Formula	Space group	Theory	Volume [A^3/atom]	expt.
Fe3ZnGe2	P6/mmm	DFT (r2SCAN)	15	-
trigonal AsBe2Ni2	No. 164	DFT-PBE	12	-
RbKGa2H4	Amm2	DFT (r2SCAN)	19	-
NaCdSb	Pnma	DFT (r2SCAN)	27	-
trigonal CuLuSe2	No. 156	DFT-PBE	23	-
hexagonal C3Lu2N6	No. 191	r2SCAN+D3	17	C3Lu2N6 (R32): volume = 15.16 Å³/atom (293 K, diffraction)
triclinic BBeGaS4	No. 1	HSEsol	21	-
hexagonal Au3CuKZn	No. 187	DFT (r2SCAN)	20	-